[r²SCAN] orthorhombic CN (No. 58), uniaxial strain ε = -0.5% along [010] (remark: without LO-TO splitting): highest phonon wavenumber at q = 0 (without LO–TO splitting) = 1354 cm^-1 [experimental value: unstrained CN (Pbca): highest zone-centre phonon 2340 cm⁻¹ (20 K, Raman spectroscopy)]
[r²SCAN] LaPdAgGa2 (I-4m2) (remark: without LO-TO splitting): highest phonon wavenumber at q = 0 (without LO–TO splitting) = 200 cm^-1
[PET-MAD-S 1.6 (machine-learned potential)] hexagonal Hf4GaPC2 (No. 187) (remark: without LO-TO splitting): highest phonon wavenumber at q = 0 (without LO–TO splitting) = 552 cm^-1
[PBEsol] orthorhombic Cu2ZnSiS2Se2 (No. 42), (001) plane strained biaxially by -1% (remark: without LO-TO splitting): highest phonon wavenumber at q = 0 (without LO–TO splitting) = 459 cm^-1